Computed values

1. B1 chromium(III) nitride, single point on the r2SCAN geometry: r2SCANh calculated band gap 1.26 eV
2. Bi2Fe4O9 (Pbam): B3LYP calculated band gap 3.51 eV; vs measured: band gap = 2.1 eV (approximate value)
3. thallium mercury telluride (Tl<sub>2</sub>Hg<sub>3</sub>Te<sub>4</sub>) (C2/c), r2SCAN+rVV10 optimized structure: B3LYP (remark: it relaxed far from the starting structure) calculated band gap 1.63 eV; vs measured: optical gap = 0.9 eV (at an unstated temperature)
4. defect chalcopyrite mercury indium selenide: r2SCAN0 calculated band gap 2.36 eV; vs measured: band gap = 1.45 eV
5. P-phase sodium metaniobate, single point on the r2SCAN geometry: QSGW calculated band gap 5.31 eV; vs measured: band gap = 3.4 eV (photoconductivity)
6. zinc monoselenide: PBE calculated band gap 1.15 eV; vs measured: band gap = 2.67 eV (zincblende)
7. monoclinic germanium monophosphide (C2/m), r2SCAN+rVV10 optimized structure: B3LYP (remark: it relaxed far from the starting structure) calculated band gap 1.56 eV; vs measured: band gap = 0.9 eV
8. lithium zinc germanide (Li<sub>2</sub>ZnGe) (F-43m), single point on the r2SCAN geometry: QSGW calculated band gap 0.51 eV
9. cubic boron monoarsenide: PBE calculated band gap 1.21 eV; vs measured: band gap = 1.83 eV (zincblende, single crystal, UV-Vis transmission)
10. As1 Cl1 Hg3 S4 (P6<sub>3</sub>mc), single point on the r2SCAN geometry: LAK calculated band gap 1.94 eV; vs measured: optical gap = 2.41 eV (taken as an indirect gap, at room temperature, from a Tauc plot of absorption, on a single crystal)
11. zinc-blende copper monofluoride: HSE06 calculated band gap 0.49 eV
12. Fe1 O4 Sb2 (P4<sub>2</sub>/mbc): B3LYP calculated band gap 2.51 eV